MgHf4Co5 in P4/mmm by r2SCAN => volume 15.6 Å³ per atom
BaLa2CuO5 in I4/mcm by r2SCAN => volume 15.3 Å³ per atom
Rb3La2BiSe6 in C2/m by r²SCAN+rVV10 => volume 33.0 Å³ per atom
RbBa2Cr2F11 in I4/mmm by r²SCAN+U => volume 16.8 Å³ per atom
Sn5Po6 in C2/m by r²SCAN+rVV10 => volume 34.2 Å³ per atom
YCuAs2 in I4/mmm by r2SCAN => volume 18.8 Å³ per atom; vs experiment: YCuAs2 (P4/nmm): volume = 18.67 Å³/atom (293 K, diffraction)
Na4PtSc3O8 in C2/m by r2SCAN => volume 11.7 Å³ per atom
NaMnFeS3 in P2_1/m by r2SCAN => volume 20.4 Å³ per atom
quadruple perovskite NdCu3Fe4O12 by r²SCAN+U => volume 10.1 Å³ per atom; vs experiment: volume = 10.06 Å³/atom (100 K, diffraction)
Pd6AgZn in P4/mmm by r2SCAN => volume 15.0 Å³ per atom
BaZn3(CO3)4 in R32 by r2SCAN => volume 11.0 Å³ per atom
CaTiVO5 in C2/c by r²SCAN+U => volume 12.3 Å³ per atom
NaOsAsO6 in C2 by r2SCAN => volume 12.4 Å³ per atom
V2Mn3Ga in Cmmm by r2SCAN => volume 13.7 Å³ per atom
FrBe2F5 in C2 by r2SCAN => volume 16.3 Å³ per atom
NiSn(SO4)2 in C2/m by r²SCAN+U => volume 12.8 Å³ per atom
Ce2YbPdPt2Sn3 in Amm2 by r2SCAN => volume 22.6 Å³ per atom
K4Ce3PuSe8 in R-3m by r²SCAN+rVV10 => volume 30.8 Å³ per atom
rock-salt PbSe in Fm-3m by r²SCAN+rVV10 => volume 28.9 Å³ per atom; vs experiment: volume = 28.71 Å³/atom (diffraction)
antimony orthophosphate in Pnma by r²SCAN+rVV10 => volume 13.4 Å³ per atom
U6ON5 in C2/m by r2SCAN => volume 14.7 Å³ per atom
Rb3Cd2Cl2F5 in I4/mmm by r2SCAN => volume 20.8 Å³ per atom
Ac5As2O10Cl in C2/m by r2SCAN => volume 18.4 Å³ per atom
SrCu2F11 in I4/mcm by r2SCAN => volume 15.0 Å³ per atom
CsBaCrF6 in Imma by r²SCAN+U => volume 18.8 Å³ per atom
Ta4Nb2C3P3 in C2/c by r2SCAN => volume 13.5 Å³ per atom
MgAgAu4Zn2 in R-3m by r2SCAN => volume 16.5 Å³ per atom
Ca8PdPt5 in I-4 by r2SCAN => volume 23.8 Å³ per atom
SmPuN2Br in P2_1/m by r2SCAN => volume 21.7 Å³ per atom
Cs2H2Te in C2/c by r²SCAN+rVV10 => volume 34.2 Å³ per atom
YAg7Ga5 in Imm2 by r2SCAN => volume 17.5 Å³ per atom
C6H12CaCoO12 in C2/c by r²SCAN+U+rVV10 => volume 8.9 Å³ per atom; vs experiment: volume = 9.33 Å³/atom (298 K, diffraction)